We ran N12 on AgAuCl$_{6}$ in R$\bar{3}$ (-0.5% (0001) biaxial strain) and found that its mean atomic volume is 24.9 Å^3/atom.

We ran HSE06 hybrid DFT on wolframite-type nickel(II) molybdate (uniaxial strain ∥ [100]: +2.4%) (remark: not the ground state) and found that its mean atomic volume is 10.7 Å^3/atom.

We ran PET-OMAD-S (machine-learned potential) on ordered In$_{0.75}$Al$_{0.25}$As in I$\bar{4}$2m and found that its mean atomic volume is 26.8 Å^3/atom.

We ran rev-vdW-DF2 on germanium(IV) sulfide in P4$_{2}$/nmc and found that its mean atomic volume is 22.2 Å^3/atom. In the lab, GeS2 (I-42d) shows a volume of 22.88 Å³/atom (diffraction).

We ran PET-MAD-S 1.6 (machine-learned potential) on AlAs$_{2}$In$_{2}$Sb in P3m1 and found that its mean atomic volume is 28.5 Å^3/atom.

We ran DFT (PBEsol) on Au$_{5}$Co in Cmmm (remark: not the ground state) and found that its mean atomic volume is 16.1 Å^3/atom.

We ran PET-OMat-S (machine-learned potential) on L12 Rh$_{3}$Ti and found that its mean atomic volume is 14.2 Å^3/atom. In the lab, it shows a volume of 13.96 Å³/atom (diffraction).

When InGaB4N6 in Cm is calculated with r2SCAN meta-GGA, the mean atomic volume is 9.8 Å^3/atom.

We ran PET-MAD-S 1.6 (machine-learned potential) on digallium pentatelluride in I4/m (+2.4% (001) biaxial strain) and found that its mean atomic volume is 33.7 Å^3/atom.

When CaPd$_{2}$Zr in P4/mmm is calculated with HSE06 hybrid DFT, the mean atomic volume is 20.8 Å^3/atom.

We ran PET-OMAD-S (machine-learned potential) on CuInMgPt in F$\bar{4}$3m and found that its mean atomic volume is 16.0 Å^3/atom.

When MoP$_{4}$TaW$_{2}$ in C2 is calculated with r2SCAN meta-GGA, the mean atomic volume is 14.8 Å^3/atom.

When Al$_{2}$Cu$_{2}$MoV in P4mm is calculated with DFT (PBEsol), the mean atomic volume is 13.5 Å^3/atom.

When carborundum in Imm2 (+0.8% (100) biaxial strain) is calculated with r2SCAN meta-GGA, the mean atomic volume is 11.0 Å^3/atom. Experimentally, unstrained SiC (R3m) has a volume of 10.36 Å³/atom (diffraction).

We ran MACE-MPA-0 (machine-learned potential) on Rb2NaRhF6 in Fm-3m and found that its mean atomic volume is 16.4 Å^3/atom. As measured, it has a volume of 15.31 Å³/atom (diffraction).

We ran optB88-vdW on Al4AsSb3 in Pmm2 and found that its mean atomic volume is 28.3 Å^3/atom.